Simulation summary

[r²SCAN+rVV10] Sr₂(CN₂)F₂ in Cmce: calculated band gap = 4.3 eV
[r²SCAN+rVV10] SnSe₅ in C2/m: shear modulus = 18 GPa, Young's modulus = 46 GPa
[r²SCAN+rVV10] Sc3Te4 in R-3m: formation energy = -1.4 eV per atom
[r²SCAN] Zr₂Mo₂C₃ in C2/m: shear modulus = 116 GPa, Young's modulus = 295 GPa
[HSE06] Nd₂InTe in Fm3̄m (remark: 4f levels left out): calculated band gap = 0.0 eV
[r²SCAN] SmNbRu₂ in P4/mmm: volume = 18 Å³ per atom
[HSEsol] Ag₈Cu₈Zn₈Sn₇OsSe₃₂ in I4̄: volume = 24 Å³ per atom
[r²SCAN+rVV10] AgMg₂AlTe₄ in I4̄2m: formation energy = -0.7 eV per atom
[GW (G0W0 from r²SCAN)] gamma-Li₃BN₂: calculated band gap = 5.6 eV
[r²SCAN] Ca₂Pt₂Si in C2/c: magnetic moment = 0.0 μB per atom
[r²SCAN] Ba3SnN in Imma: magnetic moment = 0.0 μB per atom
[HSE06] Er₂(SeO₃)₃ in P1̄ (remark: 4f levels left out): calculated band gap = 5.5 eV
[RPBE] Ru₂Ir(0 0 1) surface in Cmcm: adsorption energy of whole N2 in RPBE = -0.37 eV
[PBEsol] Li₈Au in I4/mmm: formation energy = -0.2 eV per atom
[r²SCAN+rVV10] Mn₃N in P6₃22: shear modulus = 81 GPa, Young's modulus = 190 GPa
[r²SCAN, against HSE06's band edges] Al₄GeO₈ in C2/m, Agᵢ center: defect's donor level, below the conduction-band bottom = 0.57 eV, defect's acceptor level, above the valence-band top = 5.38 eV, defect's deepest level, from the nearer band edge = 0.93 eV
[a hybrid's calculation of manganese's light (HSE06 ΔSCF on r²SCAN+U's structure, scaled to measurement)] Li2BaMg(PO4)2 in P-3: energy of Mn²⁺'s emission = 2.116 eV
[r²SCAN] NpSi₂ in I4₁/amd: volume = 19 Å³ per atom
[r²SCAN] Pt₂NiGe in Fmmm: elongation of the equilibrium shape = 1.04, flatness of the equilibrium shape = 1.05, share of the equilibrium shape on its main form of face = 46 %, mean surface energy of the equilibrium shape = 1.569 J/m², formation energy of a 5 nm particle = -0.145 eV per atom, sphericity of the equilibrium shape = 0.95
[r²SCAN] Zr₅Se₈ in C2/m: bulk modulus = 60 GPa
[r²SCANh] Ca₂GaPbN in P2₁/m: formation energy = -0.8 eV per atom
[HSE06] Sm₂Te₃ in Pnma (remark: 4f levels left out): calculated band gap = 0.5 eV; vs measured: band gap 0.7 eV
[PBEsol] TiIrGe in Ima2, (110) surface: work function = 4.3 eV
[HSEsol] olivine-type Cd2GeO4 in Pnma (remark: without LO-TO splitting): highest zone-center phonon = 777 cm⁻¹
[HSE06] Cd₂₄Be₇SnO₃₂ in Cm: formation energy = -1.4 eV per atom
[r²SCAN+U] Li₂CoTi₄O₄(AsO₄)₄ in P1, V(O)× center, O-rich regime: formation energy = 2.3 eV
[a hydrogen-like model (on r²SCAN+rVV10's band mass)] Zn₃TeSe₂ in Cc, Li(Zn) center (remark: a hydrogen-like estimate): defect's acceptor level, above the valence-band top = 0.06 eV, defect's deepest level, from the nearer band edge = 0.06 eV
[r²SCAN] Li₃LaPt₂(3 1 0) surface in C2/m: surface energy = 0.8 J/m²
[DD-RSH-CAM, as a correction to r²SCAN] B1 BaS(1 0 0) surface: ionisation energy by DD-RSH-CAM at the most stable face = 5.43 eV, electron affinity by DD-RSH-CAM = 1.52 eV; vs measured: BaS (cubic, Fm-3m): ionisation energy 4.9 eV (298 K, photoelectric threshold), electron affinity 0.84 eV (800 K)
[r²SCAN+rVV10] Pb4SnTe5 in R-3m: density = 7.81 g/cm³, energy above competing phases = 3 meV/atom, cohesive energy = 3.29 eV/atom
[r²SCAN] Hf₂GaN in P6₃/mmc, dilute Pd solute: heat of solution of Pd = -0.33 eV, heat of solution of Pd at saturation = 0.71 eV, change of volume by one atom of Pd = 1.3 Å³
[r²SCAN+rVV10] Pb₄CrSn₁₁Te₁₆(3 0 1) surface in I4/mmm: surface energy = 0.4 J/m²